Calculated properties

compound	space group	case	method	volume [Å³/atom]	experiment
AlB2-type ScB2	-	-	r²SCAN+D3(BJ)	9.9	volume = 10.08 Å³/atom (diffraction)
Ba3PtO4	I4/mmm	-	PET-MAD-S 1.6 (machine-learned potential)	18.1	-
SnCl2	C2/m	+2.4% isotropic strain within the (100) plane	r²SCAN+rVV10	27.2	unstrained SnCl2 (Pnma): volume = 26.49 Å³/atom (diffraction)
BaTiNiAs2	I-4m2	-	r²SCAN-L	21.8	-
ordered Mg0.5Zn0.5S	R-3m	-	hybrid DFT (HSE06)	23.1	-
AgSrAs	P-6m2	-	DFT-PBEsol	24.5	AgSrAs (P63/mmc): volume = 24.55 Å³/atom (diffraction)
SnNiZr2	P21/m	-	r²SCAN+rVV10	19.8	-
TiOsP	P-62m	-	PET-MAD-S 1.6 (machine-learned potential)	13.9	-